Cu2As2O7 in C2/c, neutral O vacancy (site 3 of 4), 44-atom cell, from the pure elements by hybrid DFT (HSE06) (remark: not the ground state) => energy of formation 1.9 eV
OsRh4 in C2/m by DFT-LDA => calculated Eg 0.0 eV
AlIn5N5As in P3m1, #156, Si at the Al position, substitution level 1/4 by DFT (r2SCAN) => lattice constant a 3.648 Å, c-axis lattice parameter 17.63 Å, average distance from the dopant site to its 4 nearest neighbors 1.764 Å, change in cell volume per atom 3.344 %
In2Ga3As3Sb2 in Imm2 by r²SCAN+SOC (remark: doubtful: it includes the strain energy of another functional's geometry) => formation energy -0.3 eV per atom
ordered Hf0.5Zr0.5Cr2 in F-43m, #216, neutral antisite Zr on the Hf sublattice, 24-atom host supercell by DFT (r2SCAN) => average outward movement of the atoms coordinating the defect site 0.006 Å, largest atomic shift in the host crystal 0.009 Å
Cu2Ba3Si4 (110) surface in C2/m, #12, 7.7 Å slab by WC => density of states within about 0.2 eV of the Fermi energy 0.629 states/eV per atom
Ni2KSe2 in I4/mmm, #139 by SevenNet-0 (machine-learned potential) => volume per atom 21 Å³/atom; vs experiment: volume 20.49 Å³/atom (diffraction)
AuKS3 in C2/c, #15 by hybrid DFT (HSE06) => lattice constant a 6.459 Å, cell parameter along the b axis 12.43 Å, c-axis lattice parameter 7.520 Å, ρ_calc 3.699 g cm⁻³, mean distance to the closest neighbouring atom 2.351 Å, angle β between the conventional lattice vectors a and c 98.85 degrees
face-centered cubic Au (11-20) surface, 10.3 Å slab by TM (remark: doubtful: it includes the strain energy of another functional's geometry) => surface energy γ 1.5 J m⁻²; vs experiment: Au (Fm-3m): mean surface energy 1.39 J/m² (polycrystal)
AgBaI3 in C2/m, #12, neutral vacant Ba site, 30-atom host supercell by DFT (PBEsol) (remark: doubtful) => net μ_spin per cell 0.204 μ_B, maximum local spin moment 0.084 μ_B
Na2CdCl4 in Cmmm by PET-OMAD-S (machine-learned potential) => compression modulus 18 GPa
Ag2PdY3 in P-3m1, #164, Cd at the Pd position, substitution level 1/6 by DFT (PBEsol) => density of states within about 0.4 eV of the Fermi energy 0.719 states/eV per atom